DFT results

At the DFT-r2SCAN level, Hf$_2$N$_4$Zr (C2/m) (remark: doubtful) shows a mean electronic relative permittivity of 8.816 and a long-wavelength refractive index (mean over directions) of 2.969.
At the DFT-PBEsol level, NbO$_6$Pb$_2$Sc (P4/mmm) shows a calculated band gap of 1.38 eV. When NbO6Pb2Sc (alloy, Pm-3m) is measured, the band gap is 3.2 eV (optical absorption edge).
At the rVV10 level, GaInSTe (P3m1) shows a highest zone-centre vibration of the computed cell of 240.1 cm⁻¹.
According to CHGNet 0.3.0 (machine-learned potential), Ag$_5$Sr (P6/mmm) ((11$\bar{2}$0) in-plane biaxial strain of +3%) (remark: without LO-TO splitting) has a top optical phonon of 164 cm-1.
At the DFT-r2SCAN level, CuW$_5$ (Cmmm) (with the lattice vectors of W$_5$Ag) shows a density of states within about 0.2 eV of the Fermi level of 0.745 states/eV per atom, a Drude plasma energy (mean over directions) of 4.094 eV and a resistivity times mean free path, ρλ (mean over directions) of 13.40 10⁻¹⁶ Ω m².
According to DFT-r2SCAN, InRu$_2$Y$_3$ (P4/mmm) ((110) in-plane biaxial strain of +1%) has a lattice constant a of 3.467 Å, a lattice constant c of 11.07 Å, a density of 7.286 g/cm³, a mean distance to the nearest neighbour of 2.977 Å, a shortest distance from Y to its first shell of neighbours of 2.896 Å and a longest distance from Y to its first shell of neighbours of 3.467 Å.
According to vdW-DF-cx, HfMo$_2$Si$_2$Zr (Cm) has a volume of 16.3 Å³/atom.
According to r2SCAN+SOC, C$_2$Ti$_2$W (R3m) has a volume of 11.6 Å³/atom.
At the r2SCAN+D3(BJ) level, F$_5$V (Cc) (at p = 0.5 GPa) shows a lowest optical phonon at the zone centre (negative if imaginary) of 21.80 cm⁻¹.
At the optB86b-vdW level, TlRbBi2S4 (C2) shows a mean electron mass of 0.45 m_e.
According to r2SCAN+D3(BJ), rutile SnO2 (P42/mnm) (+2.4% shear strain between [001] and [110]) has a calculated smallest direct gap of 1.838 eV. As measured, SnO2 (P42/mnm) has a band gap of 3.5 eV (n-type electrode).
According to r2SCAN+rVV10+SOC, GeSe (R$\bar{3}$m) has a volume of 23.7 Å³/atom. As measured, GeSe (Pnma) has a volume of 22.57 Å³/atom (diffraction).
According to DFT-r2SCAN, ZnSc2SnN4 (I-4) has a density of 4.904 g/cm³, a mean distance to the nearest neighbour of 2.081 Å, a lattice constant a of 4.810 Å, a lattice constant c of 9.661 Å and a mean distance from the Sc site to its 4 nearest neighbours of 2.094 Å.
At the DFT-PBEsol level, Heusler Cu$_2$InY (Fm$\bar{3}$m) shows a volume of 17.5 Å³/atom. When it is measured, the volume is 17.98 Å³/atom (diffraction).
At the CAM-B3LYP level, Ba$_2$OTe (P4/nmm) ([001]–[100] shear strain: +4.5%) shows a calculated smallest direct gap of 5.383 eV. Experiment gives unstrained Ba2OTe (P4/nmm) an optical gap of 3.0 eV (approximate value).
At the SevenNet-0 (machine-learned potential) level, LaNbO$_6$SrZn (P1) shows a shear modulus (Hill average) of 44.94 GPa, a Young's modulus (Hill average) of 120.8 GPa, a Poisson's ratio (Hill average) of 0.345, a longitudinal speed of sound in a polycrystal of 5.616 km/s, a transverse speed of sound in a polycrystal of 2.734 km/s and an elastic Debye temperature of 386.2 K.
At the DFT-PBEsol level, CdMgS$_4$Zn$_2$ (P$\bar{4}$2m) shows a calculated smallest direct gap of 1.976 eV.
At the MACE-MPA-0 (machine-learned potential) level, Hf4AlSiC2 (P-6m2) shows a bulk modulus of 150 GPa.
According to DFT-r2SCAN, CdMg$_4$Rh (P4/mmm) has a density of 4.574 g/cm³, a mean distance to the nearest neighbour of 2.843 Å, a lattice constant a of 3.265 Å, a lattice constant c of 10.64 Å and a mean distance from the Cd site to its 8 nearest neighbours of 2.996 Å.
At the DFT-PBEsol level, CuPt$_2$W (Pmmm) shows a volume of 14.2 Å³/atom.
According to LAK, Pb$_3$S$_4$Sn (C2/m) has an energy of formation of -0.69 eV/atom.
At the r2SCAN+D3(BJ)-ATM+SOC level, InO$_2$Ti$_4$Zn (P$\bar{6}$m2) (+2.4% biaxial strain parallel to (10$\bar{1}$0), zero out-of-plane strain) shows a density of states within about 0.2 eV of the Fermi level of 0.696 states/eV per atom, an energy relative to the unstrained cell of 16.66 meV/atom and a mean in-plane stress, positive in tension of 7.807 GPa.
According to MACE-MPA-0 (machine-learned potential), Al$_2$Cu$_3$PdZr$_2$ (P3m1) has an energy of formation of -0.46 eV/atom.
According to MACE-MPA-0 (machine-learned potential), Co$_{10}$GeSi (C2/m) has a shear modulus (Hill average) of 87.91 GPa, a Young's modulus (Hill average) of 229.7 GPa, a highest zone-centre vibration of the computed cell of 269.7 cm⁻¹, an energy of mixing from Co5Ge and Co5Si in the Cmmm structure of 2.762 meV/atom, a Poisson's ratio (Hill average) of 0.306 and a longitudinal speed of sound in a polycrystal of 6.021 km/s.